Calculated properties

Formula & Symmetry & Case & Functional & Remark & Result & experiment \\
\hline
Sc2Ge2Te5 & #164 & (0001) biaxial strain, ε∥ = +1.5%, ε⊥ = 0 & rev-vdW-DF2 & - & energy relative to the unstrained cell 3.559 meV/atom; mean in-plane stress, positive in tension 1.346 GPa & - \\
Al3Nb2C4 & #194 & - & r2SCAN meta-GGA & - & volume 11 Å³ per atom & - \\
Ca4AsSbO & #107 & - & MS2 & - & calculated band gap 1.4 eV & - \\
MoW3Se8 & #25 & (010)-plane biaxial strain: +1.5% & DFT (PBE) & doubtful & mean electron effective mass 0.76 electron masses & - \\
Sn2ReMoS8 & #156 & (0001)-plane biaxial strain: +3% & PBE+D3(BJ) & - & lattice constant a 3.495 Å; lattice constant c 23.30 Å; density 5.230 g/cm³; mean distance to the nearest neighbour 2.530 Å; shortest distance from Re to its first shell of neighbours 2.447 Å; longest distance from Re to its first shell of neighbours 2.448 Å & - \\
TaMoSe3S & - & sheet & DFT (PBEsol) & - & calculated band gap 0.0 eV & - \\
zinc-blende CdSe & F-43m & -1.5% uniaxial strain along [001] & vdW-DF-C09 & - & volume 28 Å³ per atom & unstrained CdSe (P63mc): volume 28.05 Å³/atom (diffraction) \\
Ag3Pd3Mn2 & #107 & - & SevenNet-l3i5 (machine-learned potential) & without LO-TO splitting & highest zone-center phonon frequency 210 cm⁻¹ & - \\
Al3Cu & #166 & (11-20)-plane biaxial strain: +1.5% & DFT (PBE) & doubtful & mean in-plane stress, positive in tension 2.231 GPa & - \\
CLLC & #123 & - & PET-MAD-S 1.6 (machine-learned potential) & - & volume 31 Å³ per atom & - \\
Ge2STe & #8 & (100)-plane biaxial strain: -2.25% & PW91 & - & energy relative to the unstrained cell 7.090 meV/atom; mean in-plane stress, positive in tension -1.987 GPa & - \\
Co3NiSi8 & Cmmm & - & LDA (VWN) & - & density of states within about 0.4 eV of the Fermi level 0.259 states/eV per atom & - \\
nickel digermanide & #164 & - & MACE-MPA-0 (machine-learned potential) & - & elastic constant C44 4.52 GPa; Poisson's ratio (Hill average) 0.459; longitudinal speed of sound in a polycrystal 3.633 km/s; transverse speed of sound in a polycrystal 1.002 km/s; elastic Debye temperature 135.8 K & - \\
HfZrN2 & P4/nmm & - & DFT (PBEsol) & - & lattice constant a 3.195 Å; lattice constant c 18.13 Å; density 10.69 g/cm³; mean distance to the nearest neighbour 2.245 Å; shortest distance from Zr to its first shell of neighbours 2.259 Å; longest distance from Zr to its first shell of neighbours 2.306 Å & - \\
cubic perovskite lead hafnate & - & - & r2SCAN meta-GGA & - & volume 14 Å³ per atom & PbHfO3 (Pbam): volume 14.12 Å³/atom (diffraction) \\
Hg5CdS6 & #1 & - & HSE06@PBE & - & calculated band gap 2.1 eV & - \\
vanadium monoxide & #139 & at 4 GPa & RPBE & - & calculated band gap 0.0 eV & - \\
double perovskite Cs2AgInBr6 & Fm-3m & - & DFT (PBE) & - & shear modulus (Hill average) 3.94 GPa; Young's modulus (Hill average) 11.14 GPa; elastic constant C11 23.32 GPa; elastic constant C12 21.04 GPa; elastic constant C44 8.42 GPa & - \\
VCrS4 & #10 & (001)-plane biaxial strain: +1% & PBE+D3(BJ) & - & net magnetic moment 0.3 μB per atom & - \\
NiAs-type molybdenum mononitride & #194 & [1-100], [11-20] shear strain component = +4.5% & SCAN & - & density of states within about 0.2 eV of the Fermi level 0.453 states/eV per atom; mean Fermi velocity 7.273 10⁵ m/s & - \\
Cu8SeS4Te3 & #35 & - & PET-OMat-S (machine-learned potential) & - & volume 18 Å³ per atom & - \\
LaSbFe2O6 & #155 & - & DFT (PBEsol) & - & density 7.044 g/cm³; mean distance to the nearest neighbour 2.017 Å; lattice constant a 5.432 Å; lattice constant c 12.96 Å; mean distance from the Sb site to its 3 nearest neighbours 2.278 Å & - \\
HfGeSi2O8 & Pmmm & - & r2SCAN meta-GGA & - & formation energy -2.7 eV per atom & - \\
cubic magnesium peroxide & - & (110)-plane biaxial strain: +1% & DFT-LDA & - & calculated band gap 3.9 eV & MgO2 (Pa-3): optical gap 4.41 eV (nanostructure, UV-Vis absorption) \\